Computed values

formula & symmetry & system & functional & remark & result & observed \\
\hline
MnFeP2Te6 & - & sheet & optB86b-vdW & - & vacuum work function 4.6 eV & - \\
α-MoSi$_{2}$ & #139 & at 12 GPa & GGA-PBEsol & - & relative change in volume ΔV/V$_{0}$ -4.832 % & - \\
cubic KLaO$_{6}$Ti$_{2}$ & #225 & - & SevenNet-l3i5 (machine-learned potential) & - & frequency of the lowest Γ-point optical mode (negative values denote imaginary frequencies) -152.1 1/cm & - \\
tetragonal FeMnTi$_{2}$ & #123 & - & GGA-PBEsol & - & E$_{f}$ -0.4 eV atom⁻¹ & - \\
monoclinic HfN$_{7}$Ta$_{2}$W$_{4}$ & #12 & - & SevenNet-0 (machine-learned potential) & - & E$_{f}$ -0.7 eV atom⁻¹ & - \\
orthorhombic Li$_{2}$O$_{3}$Si & #36 & - & r2SCAN meta-GGA & - & atomic volume 10 A^3/atom & volume 9.84 Å³/atom (diffraction) \\
CdHg2Te3 & C2 & +3% uniaxial strain along [100] & GGA-PBE & - & strain energy per atom 2.166 meV per atom; tension-positive uniaxial stress 0.698 GPa & - \\
cubic AlCuNiRu & #216 & - & MACE-MPA-0 (machine-learned potential) & - & bulk modulus 172 GPa & - \\
orthorhombic BaClCsI$_{2}$ & #47 & - & GGA-PBE & - & atomic volume 52 A^3/atom & - \\
trigonal ordered Hf$_{0.5}$Zr$_{0.5}$S$_{0.75}$Se$_{1.25}$ & #156 & +3% biaxial strain in the (0001) plane & PBE+D3(BJ) & - & calculated lowest direct bandgap 0.953 eV & - \\
orthorhombic GeHfO$_{8}$Sn$_{2}$ & #47 & -1.6% biaxial strain in the (100) plane & MACE-MPA-0 (machine-learned potential) & - & atomic volume 12 A^3/atom & - \\
hexagonal CuSe & #186 & - & r²SCAN+rVV10 & doubtful: it includes the strain energy of another functional's geometry & ΔE (vs. P63/mmc phase) 12.31 meV per atom & - \\